With HSEsol, we obtain for Ni₁₂AlAs₃ (No. 123) a calculated energy band gap of 0.00 eV.
Calculations on Hg₃Zn₅S₆Te₂ (No. 156) (+1% uniaxial strain along [0001], other dimensions held) with HSE yield a calculated energy band gap of 0.54 eV.
With HSE, we obtain for AuCuO (No. 11) a calculated energy band gap of 1.37 eV.
Calculations on rutile germanium oxide with HSE yield a calculated energy band gap of 3.82 eV. Measurements on it find a band gap of 4.68 eV (rutile, 10 K, optical absorption).
With SCAN0, we obtain for NaAgCrO₄ (No. 82) a calculated energy band gap of 3.99 eV.
Calculations on Cu₃AgTiTe₄ (No. 23) (-2.4% biaxial strain in the (001) plane, other dimensions held) with r²SCAN yield a calculated energy band gap of 1.01 eV.
With HSE, we obtain for Sc₆ZrSnO₂ (No. 8) a calculated energy band gap of 0.00 eV.
Calculations on SrPd₂ZnAl (No. 119) with HSE yield a calculated energy band gap of 0.00 eV.
Calculations on alpha-gallia (No. 167) with vdW-DF3-opt2 yield a calculated energy band gap of 2.52 eV. Measurements on it find a band gap of 5.1 eV (α, corundum).
With r²SCAN, we obtain for BaSb3 (P21/c) a calculated energy band gap of 0.68 eV.
With HSE, we obtain for MgScS₂ (No. 166) a calculated energy band gap of 0.00 eV.
Calculations on Al4N2AsBi (P3m1) (at 10 GPa) with GGA-PBEsol yield a calculated energy band gap of 0.00 eV.
With HSE06+D3, we obtain for C₁₀H₈N₆ (No. 14) (+2.25% shear strain between [100] and [010]) a calculated energy band gap of 4.03 eV.
Calculations on Hf₅TaGeC₃ (No. 156) with r²SCAN+rVV10 yield a calculated energy band gap of 0.00 eV.
Calculations on In₃Al₂PSb₄ (No. 5) (+3% biaxial strain in the (001) plane, other dimensions held) with GW (G0W0@r²SCAN) yield a calculated energy band gap of 0.71 eV.
Calculations on SrAlO₃ (No. 221) (on the lattice of SrFeO3) with WC yield a calculated energy band gap of 0.00 eV.
Calculations on trirutile-type magnesium ditantalate (-3% biaxial strain in the (001) plane) with DSH yield a calculated energy band gap of 5.54 eV. Experiment gives MgTa2O6 (P42/mnm) an optical gap of 4.28 eV (at an unstated temperature, from the absorption edge in transmission, on a single crystal).
Calculations on BaNiO₂ (No. 63) (+0.8% biaxial strain in the (100) plane) with HSE yield a calculated energy band gap of 2.95 eV.
Calculations on TaAs₂ (tantalum diarsenide) (No. 12) (+1.5% shear strain between [010] and [001]) with AK13 yield a calculated energy band gap of 0.00 eV.
With B3LYP, we obtain for SiO₂ (silicon dioxide) (No. 1) (+1% uniaxial strain along [100]) a calculated energy band gap of 7.80 eV. Experiment gives unstrained SiO2 (P3121) a band gap of 8.6 eV (XPS valence edge plus core-level electron energy loss onset).
Calculations on Ga₃AlPAs₃ (No. 25) (+1.5% uniaxial strain along [100]) with r²SCAN yield a calculated energy band gap of 1.42 eV.
With mBJ, we obtain for AlHfTaO₆ (No. 102) a calculated energy band gap of 4.39 eV.
Calculations on an atomically thin sheet of InI₃ (indium triiodide) with GW (G0W0@r²SCAN) yield a calculated energy band gap of 4.14 eV.
Calculations on LaSc₄Ga₅ (No. 123) with BEEF-vdW yield a calculated energy band gap of 0.00 eV.
Calculations on matlockite-type BaFBr (P4/nmm) with optB88-vdW yield a calculated energy band gap of 5.23 eV. In experiments on it, the optical gap is 7.6 eV (excitation spectrum threshold).
Calculations on MgScIr₄ (No. 216) (on the lattice of MgYIr4) with HSE yield a calculated energy band gap of 0.00 eV.
With HSE06+D3(BJ), we obtain for ZrWS₄ (No. 10) a calculated energy band gap of 0.00 eV.
Calculations on Ag3TlZrS4 (P-43m) with WC yield a calculated energy band gap of 1.76 eV.
With GGA-PBEsol, we obtain for HfV₂N (No. 36) (on the lattice of HfTi2N) a calculated energy band gap of 0.00 eV.
With HSE, we obtain for MgCoMn₂B (No. 123) a calculated energy band gap of 0.00 eV.
With LDA, we obtain for Ru3RhAl4 (Cmmm) a calculated energy band gap of 0.00 eV.
With GGA-PBEsol, we obtain for H₄MnNBr₃ (No. 173) (remark: not the ground state) a calculated energy band gap of 1.12 eV.